DFT results

[HSE06] dreyerite (VBiO4): volume = 14.3 Å³ per atom [measured: volume = 14.63 Å³/atom (diffraction)]
[r²SCANh] CdZnSi2P4 (I-4): volume = 20.0 Å³ per atom
[r2SCAN] InZn3CuS5 (C2221, No. 20): volume = 20.2 Å³ per atom
[r²SCAN+rVV10] CuY4Te3 (Cmmm, No. 65): volume = 27.8 Å³ per atom
[r2SCAN] CoAu2O5 (C2): volume = 12.3 Å³ per atom
[r2SCAN] ZrTi4C5 (I4/m): volume = 10.8 Å³ per atom
[r2SCAN] Sc8Al4C3N (R-3m), no spin: volume = 17.1 Å³ per atom
[r²SCAN+U] V15HfCa16O48 (P-1, No. 2): volume = 10.9 Å³ per atom
[r²SCAN+rVV10] Zn6Hf6N (Fd-3m, No. 227): volume = 16.0 Å³ per atom
[r2SCAN] HgNa2O2 (I4/mmm, No. 139): volume = 15.3 Å³ per atom [measured: volume = 15.49 Å³/atom (diffraction)]
[r²SCAN+rVV10] Bi4Se3S3 (Pmc21, No. 26): volume = 26.6 Å³ per atom
[r2SCAN] Ru2CaO6 (P-31m, No. 162): volume = 12.7 Å³ per atom